DFT results

RbTiO(PO4) (Pna21) / DFT (r2SCAN) / formation energy -2.85 eV/atom
sillenite Bi12GeO20 / revPBE+D3 / formation energy -1.27 eV/atom
lanthanum copper oxytelluride (P4/nmm, No. 129) / DFT (r2SCAN) / formation energy -2.08 eV/atom
B1 sodium hydride / PBE+D3 / formation energy -0.26 eV/atom; vs measured: formation enthalpy = -56.275 kJ/mol (298.15 K)
B2 cesium iodide / hybrid DFT (HSE06) / formation energy -1.68 eV/atom; vs measured: formation enthalpy = -1.75 eV/atom (298 K)
Sn3Zr5 (P63/mcm, No. 193) / r2SCAN+D4 / formation energy -0.65 eV/atom; vs measured: formation enthalpy = -570 kJ/mol
zinc blende aluminium phosphide (F-43m, No. 216) / LAK / formation energy -0.77 eV/atom; vs measured: formation enthalpy = -166.5 kJ/mol (single crystal, 298 K)
B1 manganese monoxide / PBE+D3 (remark: D3 may have made this false) / formation energy -1.40 eV/atom; vs measured: formation enthalpy = -385 kJ/mol, or -2 eV/atom (cubic, 298 K)
SiI4 (Pa-3) / PBE0 / formation energy -0.46 eV/atom; vs measured: formation enthalpy = -189.5 kJ/mol, or -0.3928 eV/atom (298 K)
montebrasite (AlHLiO5P) / DFT-PBE / formation energy -2.33 eV/atom
spinel mercury chromium selenide / revTPSS / formation energy -0.48 eV/atom
Ga3Sc5 (P63/mcm, No. 193) / PET-OMATPES (a learned potential that was trained on r2SCAN), at its own relaxed structure and not DFT's / formation energy -0.59 eV/atom; vs measured: formation enthalpy = -475 kJ/mol (give or take 0.021, by high-temperature direct synthesis calorimetry)
BaGd2ZnO5 (Pnma) / HSEsol / formation energy -3.01 eV/atom
EuOs4Sb12 (Im-3) / PBE0 / formation energy -0.27 eV/atom
cubic Y2O3 (Ia-3) / LAK / formation energy -3.85 eV/atom; vs measured: formation enthalpy = -1905.3 kJ/mol (298 K)
cubic titanium tetrabromide / r2SCANh / formation energy -1.41 eV/atom; vs measured: formation enthalpy = -618 kJ/mol, or -1.28 eV/atom (298.15 K)